Crystal & Space group & System & observed & Functional & Remark & Result \\
\hline
Sr$_{3}$NiZn$_{2}$ & Pnma, No. 62 & - & - & r2SCAN+rVV10 & - & modulus of rigidity (G) 13 GPa; Young's modulus E 33 GPa \\
La$_{2}$ZnO$_{4}$ & Pnma, No. 62 & - & - & G₀W₀@r2SCAN & - & calculated E$_{g}$^G₀W₀ 4.79 eV \\
Mo16Ru48N & P3m1 & no spin & - & r2SCAN & - & ρ 11.75 g/cc; cohesive energy per atom 6.03 eV atom⁻¹; N(E$_{F}$) 0.876 per eV per atom \\
TbBi$_{2}$O$_{4}$Br & P4/mmm, No. 123 & - & - & r2SCAN+D4 & - & bulk modulus B$_{0}$ 77 GPa \\
Ho3AlC3 & Pmma & - & - & r2SCAN+D4 & - & modulus of rigidity (G) 59 GPa; Young's modulus E 146 GPa \\
La12Ni6Pb & Im-3 & - & - & r2SCAN+rVV10 & - & ρ 7.01 g/cc; E$_{hull}$ (compound itself excluded from the hull) -7 meV atom⁻¹; cohesive energy per atom 4.68 eV atom⁻¹; N(E$_{F}$) 1.09 per eV per atom \\
calcio-olivine (dicalcium silicate) & - & Al$_\text{i}$ center & - & r2SCAN & - & change in total magnetization of the cell upon insertion of one Al atom 0.00 μ_B \\
wolframite-type MnMoO4 & P2/c & - & - & r2SCANh & - & calculated E$_{gap}$ 2.24 eV \\
double perovskite Ba$_{2}$NiMoO$_{6}$ & - & - & - & r2SCAN+U (on a learned potential's structures, which DFT didn't relax again where its forces were small, with any size correction from that potential's own relaxations) & - & V_O hopping barrier E$_{mig}$ for the easiest percolating pathway 1.48 eV \\
Ba$_{16}$Ag$_{8}$Sc$_{7}$GaO$_{32}$ & I4/mmm, No. 139 & - & - & r2SCAN & - & magnetic moment per atom 0.00 μB per atom \\
Ir3Al5 & C2/c & (221) surface & - & r2SCAN & - & γ$_{surf}$ 1.65 J/m² \\
Al$_{2}$GeSe & I-42d, No. 122 & - & - & a search for surface states (r2SCAN) & may differ on a face or cut of like energy & calculated in-gap extent of unoccupied surface states below the bulk CBM 0.46 eV; calculated extension of filled surface states into the gap from the valence band edge 0.07 eV; calculated total in-gap energy width of surface states 0.53 eV \\
NiGeSb & Pbca, No. 61 & - & - & r2SCAN+rVV10 & - & bulk modulus B$_{0}$ 113 GPa \\
CaTi(SO$_{4}$)$_{3}$ & R3c, No. 161 & - & - & r2SCAN & - & ρ 2.52 g/cc; E$_{hull}$ (compound itself excluded from the hull) -3 meV atom⁻¹; cohesive energy per atom 4.98 eV atom⁻¹ \\
Pt$_{3}$Ge$_{4}$IrSe$_{4}$ & P1, No. 1 & - & - & r2SCAN+rVV10 & - & ρ 10.49 g/cc; E$_{hull}$ (compound itself excluded from the hull) 51 meV atom⁻¹; cohesive energy per atom 4.96 eV atom⁻¹; N(E$_{F}$) 0.47 per eV per atom \\
GdScO3 & Pnma & (121) surface & - & r2SCAN & - & γ$_{surf}$ 1.34 J/m² \\
ordered BeSiAs$_{1.5}$P$_{0.5}$ & C2, No. 5 & Cr$_\text{Si}$ center & - & the study of a defect (r2SCAN, against HSE06's band edges) & - & defect formation energy (DFE) with E$_{F}$ at the center of the band gap, under defect-favoring growth conditions 1.47 eV \\
Mo5Mn6Si8 & Pnma & - & - & r2SCAN & - & ρ 6.94 g/cc; E$_{hull}$ (compound itself excluded from the hull) 6 meV atom⁻¹; cohesive energy per atom 4.87 eV atom⁻¹; N(E$_{F}$) 0.57 per eV per atom \\
ZrTi2O & Cmmm & - & - & r2SCAN+rVV10 & - & V/N 14.7 Å3/atom \\
NbFe3Al2 & C2/m & - & - & r2SCAN & - & average energy of a set of vacancies 1.02 eV \\
Ta$_{2}$Nb$_{2}$C$_{3}$ & C2/m, No. 12 & (31-1)-oriented surface & - & r2SCAN & on (31−1), next to Nb and Ta & r²SCAN co-adsorption energy of adjacent H$_{2}$O fragments -1.90 eV \\
EuNiSi$_{3}$ & I4mm, No. 107 & - & - & r2SCAN & - & maximum local magnetic moment 6.66 μ_B; spontaneous magnetization 0.96 T; spin polarization ratio at the Fermi energy (absolute value) 30 %; lowest energy among non-FM spin configurations, referenced to FM 5 meV per magnetic atom \\
Sr$_{12}$MgCo$_{5}$Si$_{12}$O$_{42}$ & P1, No. 1 & - & - & r2SCAN+U & the magnetic order is undecided & magnetic moment per atom 0.04 μB per atom \\
ErFeO$_{3}$ orthoferrite & - & - & ErFeO3 (Pnma): band gap = 2.1 eV (nanostructure) & HSE06 & 4f levels left out & calculated E$_{gap}$ 3.64 eV \\
CaZrV$_{2}$O$_{8}$ & I-4m2, No. 119 & (100)-oriented surface & - & r2SCAN & - & CBM depth below vacuum (semi-local functional) 5.01 eV; semilocal IP 7.91 eV \\
GdSeI & Pmmn & - & - & r2SCAN+rVV10 & - & V/N 35.9 Å3/atom \\
Sr$_{2}$ZrO$_{4}$ & Pbam, No. 55 & (101)-oriented surface & - & r2SCAN & - & CBM depth below vacuum (semi-local functional) 0.54 eV; semilocal IP 4.62 eV \\
TiB (titanium monoboride) & Pnma, No. 62 & - & - & r2SCAN & - & magnetic moment per atom 0.00 μB per atom \\
Lu$_{2}$Co$_{12}$P$_{7}$ & P-6, No. 174 & - & - & r2SCAN & - & V/N 11.6 Å3/atom \\
Li$_{6}$V$_{2}$O$_{7}$ & C2/c, No. 15 & - & - & HSE06 & - & calculated E$_{gap}$ 2.54 eV \\
RuSi$_{4}$P$_{4}$ & P1, No. 1 & - & - & HSE06 & - & V/N 16.6 Å3/atom \\
PdCu$_{3}$Au$_{4}$ & P4/mmm, No. 123 & (110)-oriented surface & - & r2SCAN & - & vacuum work function 4.97 eV \\